Calculated properties

RbHg2ScTe4 (I222) by GW (G0W0 from PBEsol) → theoretical lowest direct bandgap 2.631 eV
tetragonal WRh3 (I4/mmm) by DFT-LDA → density of states N(E) averaged over approximately E_F ± 0.2 eV 0.709 states/eV per atom
monoclinic C4Se6 (P2_1/c) by r2SCAN+D3(BJ) (remark: doubtful: it relaxed to a cell whose proportions differ from the given one's by over 8%) → directional harmonic mean hole mass ⟨1/m_h*⟩⁻¹ 1.881 m0
rhombohedral CsCuF6 (R-3), ε_biax = +1% in the (10-10) plane by r2SCAN meta-GGA → strain energy per atom 0.291 meV atom⁻¹, mean biaxial stress (tension positive) 0.278 GPa
orthorhombic In6PAs5 (C222), ε_biax = +3% in the (100) plane by SOGGA11 → V/N 29 Å^3/atom
Sc3SnO2 (P63/mmc) by GGA-PBEsol → V/N 14 Å^3/atom
InBi (P4/nmm), +2% uniaxial strain along [110] by r2SCAN meta-GGA → unit-cell edge length a 4.920 Å, unit-cell parameter c 5.213 Å, density 8.524 g/cm3, mean nearest-neighbour (NN) spacing 3.094 Å, min. Bi–1NN distance 3.094 Å, distance from Bi to its farthest first-shell neighbor 3.094 Å; vs expt.: unstrained InBi (tetragonal PbO (B10) type, P4/nmm): a = 5 Å (X-ray diffraction)
cubic ScCu5 (F-43m) by GGA-PBEsol → lowest optical phonon frequency at Γ (imaginary shown as negative) 92.05 cm-1
β-RbCrCl3 by ωB97X → net magnetic moment μ 0.8 Bohr magnetons per atom
trigonal CsKSF6 (P312), with the lattice vectors of CsKSeF6 by r2SCAN meta-GGA → onset of the high-absorption region (α ≥ 10/μm) 4.343 eV, optical reflectivity at a wavelength of 589 nm 5.265 %, refractive index at a wavelength of 589 nm 1.596, absorption index k at 589 nm 0.000, refractive index at a wavelength of 193 nm 1.503, absorption index k at 193 nm 0.004
monoclinic CoSb3Se3S5 (Cm) by r2SCAN+rVV10 → mean nearest-neighbour (NN) spacing 2.460 Å, b 7.271 Å, average distance from the Co site to its 6 nearest neighbors 2.337 Å
tetragonal RuMo2SiN2 (P4mm) by PET-OMat-S (machine-learned potential) → lowest optical phonon frequency at Γ (imaginary shown as negative) 64.58 cm-1
orthorhombic Sc2IrCoGa4 (Amm2), +2% biaxial strain in (001), no Poisson relaxation by r2SCAN meta-GGA → mean nearest-neighbour (NN) spacing 2.538 Å, min. Ir–1NN distance 2.554 Å, distance from Ir to its farthest first-shell neighbor 2.923 Å
cubic indium monosulfide (InS) (Fm-3m), under an applied pressure of 1.5 GPa by r2SCAN meta-GGA → V/N 22 Å^3/atom; vs expt.: InS (Pnnm) at ambient pressure: volume 23.29 Å³/atom (diffraction)
triclinic C8H7BrO2 (P-1) by r2SCAN+D3(BJ) (remark: doubtful) → directional harmonic mean hole mass ⟨1/m_h*⟩⁻¹ 3.317 m0
cubic ScAu2Zn (Fm-3m) by HSE12s → V/N 18 Å^3/atom
monoclinic V2Ta2Mo3 (C2/m), with the lattice vectors of V2W2Mo3 by AM05 → density of states N(E) averaged over approximately E_F ± 0.2 eV 0.785 states/eV per atom
orthorhombic Re5Fe (Cmmm) by r2SCAN meta-GGA → density 19.20 g/cm3, mean nearest-neighbour (NN) spacing 2.697 Å, unit-cell parameter c 3.865 Å, average distance from the Re site to its 12 nearest neighbors 2.722 Å
tetragonal PdAuGa2 (P4/mmm) by WC → V/N 16 Å^3/atom
monoclinic Mg8Pd2Ag4SnSi (C2/m) by mTASK → density of states N(E) averaged over approximately E_F ± 0.4 eV 0.237 states/eV per atom
cubic cesium hexafluorosilicate (Cs2SiF6) (Fm-3m) by GW (G0W0 from PBEsol) → theoretical lowest direct bandgap 10.75 eV
tetragonal lanthanum cobaltite (LaCoO3) (P4/mbm) by r2SCAN+rVV10 (remark: doubtful: the run may have ended in a false, metastable or unconverged electronic or spin state) → density of states N(E) averaged over approximately E_F ± 0.2 eV 0.617 states/eV per atom, spin polarisation of the electronic states near the Fermi level -71.63 %, largest on-site spin moment 1.333 Bohr magnetons
tetragonal TiCu2Al5 (I4/mmm) by vdW-DF-cx → density of states N(E) averaged over approximately E_F ± 0.2 eV 0.375 states/eV per atom
CrVO4 (C2/m) by GGA-PBEsol → formation energy from the elements -2.2 eV atom⁻¹
Ag4Co3IrTe8 (R-3m), -1% biaxial strain in the (0001) plane by r2SCAN meta-GGA → ε_zz (z normal to the (0001) plane) 0.446 %
Mg4CuPdGe2 (P-6m2), +2% uniaxial strain along [1-100] by r2SCAN meta-GGA → density of states N(E) averaged over approximately E_F ± 0.2 eV 0.323 states/eV per atom, strain energy per atom 1.177 meV atom⁻¹, tension-positive uniaxial stress 1.299 GPa
Ba2Zn2PBiO (Cm) by r2SCAN meta-GGA → formation energy from the elements -1.2 eV atom⁻¹
triclinic Ag2Zn2AlGaTe6 (P1) by PET-OMAD-S+D3(BJ) (machine-learned potential) → bulk elastic modulus 53 GPa
orthorhombic Ti2Sb (Pnma) by MS0 → density of states N(E) averaged over approximately E_F ± 0.4 eV 0.849 states/eV per atom
wolframite-type indium vanadate (P2/c), ε_biax = +1% in the (100) plane by r2SCAN meta-GGA → distance from In to its farthest first-shell neighbor 2.300 Å, ε_zz (z normal to the (100) plane) -0.954 %
monoclinic Li4CdN2 (C2/m), ε_biax = -2.4% in the (0001) plane by HSE06 hybrid DFT → theoretical energy gap 1.3 eV
tetragonal La2Mn3ZnGe4 (P-4m2) by GGA-PBEsol → net magnetic moment μ 0.7 Bohr magnetons per atom